compound & symmetry & case & theory & calculated band gap [eV] & experimental value \\
\hline
Rb2In2(Te4O10)(TeO3)2 & P-1 & - & HSE06, corrected for spin-orbit coupling & 4.36 & - \\
defect chalcopyrite HgGa$_2$S$_4$ & - & using the r²SCAN-relaxed structure & LC-ωPBE & 7.51 & band gap 2.79 eV (300 K, data interpreted as indirect gap, unpolarized, optical measurements) \\
perovskite BaZrS$_3$ & - & using the r2SCAN-rVV10 relaxed structure & G₀W₀@r2SCAN & 2.07 & band gap 1.78 eV (powder, diffuse reflectance) \\
defect chalcopyrite CdIn2Te4 & I-4 & - & RPBE & 0.92 & band gap 1.15 eV (293 K, indirect, unpolarized, optical absorption) \\
defect chalcopyrite HgGa$_2$Se$_4$ & - & - & HSE & 1.83 & band gap 1.95 eV \\
zincblende CuF & - & - & RPBE & 0.00 & - \\
ZnCo2O4 & Fd-3m & on the r2SCAN+U structure & CAM-B3LYP & 7.32 & ZnCo2O4 (Fd-3m): band gap 1.3 eV (film, x-ray photoemission and absorption with optical spectroscopy) \\
inverse spinel MgFe$_2$O$_4$ & Imma, no. 74 & - & r2SCAN0 & 4.20 & - \\
Al4 B14 Ba6 O33 & P$\bar{1}$, no. 2 & using the r²SCAN-relaxed structure & r2SCAN0 & 7.31 & - \\
Sr-åkermanite (Sr2MgSi2O7) & P-421m & on the r2SCAN structure & PBEsol with ACBN0's U's & 7.52 & optical gap 7.0 eV (roughly, between 10 K and room temperature, from the excitation spectra of Eu²⁺) \\
1T-PtS2 & P-3m1 & on the r2SCAN+rVV10 structure & PBEsol-1/2 & 1.16 & band gap 0.7 eV (powder, quoted from Hulliger) \\
wolframite InTaO$_4$ & - & using the r²SCAN-relaxed structure & G₀W₀@r2SCAN & 5.71 & - \\
Cr1 O4 Sr1 & P2$_1$/c, no. 14 & - & r2SCAN+rVV10 & 3.11 & band gap 2.44 eV \\
Cs2MgGe3Se8 & P212121 & on the r2SCAN+rVV10 structure & r2SCANh & 2.49 & band gap 2.04 eV (orthorhombic) \\
pyrite-type OsTe$_2$ & - & - & HSE06+D3 & 0.49 & - \\
α-BiB$_3$O$_6$ & - & - & GGA-PBEsol & 3.90 & band gap 4.55 eV (single crystal) \\